| Compound | Symmetry | System | Theory | Remark | Total magnetic moment per atom [Bohr magnetons per atom] | expt. |
|---|---|---|---|---|---|---|
| triclinic C6H6Cl6FeO9Ru2 | P-1 | at 1.5 GPa | r2SCAN+SOC | - | 0.13 | - |
| orthorhombic CrSiO3 | Pmma | on the lattice of ZnSiO3 | rev-vdW-DF2 | - | 0.80 | - |
| Fe4GaGe3 | R3 | - | TM | - | 0.66 | - |
| orthorhombic CrAg5 | Cmmm | - | MS-PBEl | - | 0.74 | - |
| trigonal KCdCrBr6 | P312 | +1% biaxial strain in the (0001) plane | HSE06 | - | 0.33 | - |
| monoclinic CrSO4 | C2/c | - | WC | - | 0.67 | - |
| monoclinic WV3O8 | P2/m | +2.4% shear strain between [010] and [001] | SCAN | - | 0.35 | - |
| tetragonal Mn3CoGa4 | P4/mmm | +2% biaxial strain in the (110) plane | PBEsol | - | 0.90 | - |
| trigonal Sc4TiMnCo6 | P-3m1 | - | BEEF-vdW | - | 0.25 | - |
| tetragonal SrCo2SiGe | I4mm | on the lattice of SrRh2SiGe | TM | - | 0.15 | - |
| orthorhombic NiTa2O6 | Cmmm | - | rMS-RPBEl | not the ground state | 0.22 | - |
| rhombohedral Ni2Cu4Al | R3m | -1.6% biaxial strain in the (0001) plane | HSE03 | - | 0.17 | - |
| Cu2MnSbS4 | Fmm2 | spins up-up-down | r2SCAN | - | 0.15 | - |
| C4H12Br4FeAs | F-43m | at 1 GPa | HSEsol | - | 0.23 | - |
| rhombohedral FePt3 | R-3m | - | PBEsol | - | 0.90 | FePt3 (disordered fcc, Fm-3m): saturation moment per atom = 1 μB (disordered by cold working, low temperature) |
| hexagonal BaCo3Ni2 | P6/mmm | on the lattice of BaRh3Ni2 | r2SCAN | - | 1.09 | - |
| cubic Cs2KMoCl6 | Fm-3m | - | HSE06 | - | 0.30 | - |
| hexagonal CoNi5 | P-62m | -2% biaxial strain in the (0001) plane | PBEsol | - | 0.80 | - |
| tetragonal MnPt7 | I4/mmm | - | SOGGA11 | - | 0.00 | - |
| tetragonal ordered Ta0.5Nb0.5MnNi2 | P4/mmm | -0.5% uniaxial strain along [001] | r2SCAN | - | 0.71 | - |
| hexagonal UPd2Al3 | P6/mmm | - | PBEsol+SOC | not the ground state | 0.27 | - |
| Mn3WO6 | R-3 | -1.5% uniaxial strain along [11-20] | TASK | not the ground state | 1.50 | - |
| tetragonal UNi2B2C | I4/mmm | +0.75% uniaxial strain along [110] | BEEF-vdW | - | 0.00 | - |
| Mn2FeSn | P4/mmm | - | rMS-RPBEl | - | 2.07 | Mn2FeSn (alloy, P63/mmc): saturation moment per atom = 1.045 μB (5 K, neutron powder diffraction) |